Simulation summary

When hexagonal Hf5Sn3 [P63/mcm] is calculated with r2SCAN, the V/N is 21.8 Å3/atom. Experimentally, Hf5Sn3 (P63/mcm) has a volume of 22.19 Å³/atom (diffraction).
We ran HSE06 on orthorhombic Ca4Ga6O12(O2) [Cmc21] and found that its V/N is 15.7 Å3/atom.